Calculated properties

We ran DFT (LDA) on CsHS in R3m and found that its volume per atom is 27.9 A^3/atom. When tetragonal HgF (mercurous fluoride) in No. 139 is calculated with PET-OMat-S+D3(BJ) (machine-learned potential), the volume per atom is 19.1 A^3/atom. In experiments on HgF (I4/mmm), the volume is 18.25 Å³/atom (diffraction). When tetragonal CaPdAuP2 in No. 119 is calculated with DFT (r2SCAN), the volume per atom is 17.7 A^3/atom. When trigonal ordered Si0.5Ge0.25Sn0.25 in No. 156 is calculated with DFT (r2SCAN), the volume per atom is 24.1 A^3/atom. When Mg4ZnS2TeSe2 in Cm is calculated with DFT-PBEsol, the volume per atom is 25.0 A^3/atom. We ran DFT (r2SCAN) on Au3NbSeTe3 in R3m and found that its volume per atom is 30.1 A^3/atom. When Hf4Te3Se in C2 is calculated with DFT (r2SCAN), the volume per atom is 22.5 A^3/atom. We ran r2SCAN+D3(BJ)-ATM on trigonal KNaSbH in No. 156 and found that its volume per atom is 28.4 A^3/atom. When rhombohedral RuGe in No. 166 is calculated with DFT-PBEsol, the volume per atom is 15.9 A^3/atom. When monoclinic Cu2ZnGeSeSTe2 in No. 8 is calculated with MACE-MPA-0 (machine-learned potential), the volume per atom is 24.4 A^3/atom. When cubic BeO2 (beryllium peroxide) in No. 205 ((001)-plane biaxial strain: -1%) is calculated with r2SCAN+D3(BJ)-ATM, the volume per atom is 6.4 A^3/atom. When Sn7Sb in I-42m is calculated with DFT-PBEsol, the volume per atom is 27.1 A^3/atom.